Crystal, Space group, Case, lab value, Functional, Remark, Result
La6 Mn1 N2 Zn1, "I4/mmm, #139", "biaxial ε∥ = -2.4%, (110) plane", -, r2SCAN, -, density of states N(E) averaged over approximately EF ± 0.2 eV 0.771 states/eV per atom; near-EF spin polarization -18.84 %; maximum atom-resolved spin moment 4.475 Bohr magnetons
delafossite LaCuO₂, "R3̄m, #166", "biaxial ε∥ = -1.2%, (0001) plane", "unstrained LaCuO2 (3-layer polytype, R-3m): highest zone-centre phonon = 652 cm⁻¹ (powder, Raman)", r2SCAN, without LO-TO splitting, highest Γ-point phonon frequency 654 1/cm
In4 S1 Sb4 Zn1, "R3m, #160", -, -, HSE06, -, calculated Eg 0.3 eV
B2 TiRu, Pm-3m, -, -, LDA, -, density of states N(E) averaged over approximately EF ± 0.2 eV 0.264 states/eV per atom; average band velocity magnitude at EF 7.477 10⁵ m/s
Cd3 Te7 Zn4, "R3m, #160", -, -, SevenNet-l3i5 (machine-learned potential), -, volume 32 A^3/atom
orthorhombic FeS₂, -, pressure: 4 GPa, -, B1WC, -, calculated minimum direct band gap 2.812 eV
Ag1 Al2 Cu1 O4, "P3̄m1, #164", periodic 2/2 multilayer, -, PET-OMat-S (machine-learned potential), -, isotropic shear modulus μ (Hill approximation) 69.29 GPa; isotropic Young's modulus in the Voigt–Reuss–Hill (VRH) scheme 181.0 GPa; VRH Poisson's ratio 0.306; polycrystalline longitudinal sound velocity 6.670 km/s; transverse acoustic velocity vT in polycrystalline form 3.527 km/s; θD from elastic constants 531.3 K
In4 S1 Se5, "Cm, #8", +1.2% strain applied along the [010] axis, -, PET-OMat-S+D3(BJ) (machine-learned potential), -, volume 25 A^3/atom
Hg4STe3, Pmm2, -, -, r2SCAN, -, volumetric mass density 7.671 g cm⁻³; mean NN distance 2.712 Å; cell parameter a 4.540 Å; cell parameter along the b axis 9.105 Å; cell parameter along the c axis 6.374 Å; average Hg-site bond length (4 nearest neighbors) 2.780 Å
Al1 Nb1 O4, "F4̄3m, #216", -, -, SCAN, doubtful: it includes the strain energy of another functional's geometry, total energy with respect to the C2/m structure 123.2 meV per atom
Sr4BeCdP2As2, Pm, -, -, optB88-vdW, -, calculated minimum direct band gap 0.437 eV
Al3 As4 In1, "P3m1, #156", -, -, PBEsol+SOC, -, calculated minimum direct band gap 0.844 eV
Mg1 Sn1 Zn1, "F4̄3m, #216", -, -, r2SCAN+SOC, -, density of states N(E) averaged over approximately EF ± 0.2 eV 0.192 states/eV per atom; average band velocity magnitude at EF 8.687 10⁵ m/s
Mg3BN3, P4/mmm, -1.2% uniaxial strain along [110], -, M06, -, calculated minimum direct band gap 2.623 eV
C1 Cd1 N2, "R3̄m, #166", "biaxial ε∥ = +0.5%, (0001) plane", -, MN12-SX, -, calculated Eg 3.2 eV
ZrNbSi2As2, P4mm, -, -, r2SCAN, -, volumetric mass density 6.305 g cm⁻³; mean NN distance 2.651 Å; cell parameter a 3.551 Å; cell parameter along the c axis 8.147 Å; average Zr-site bond length (9 nearest neighbors) 2.792 Å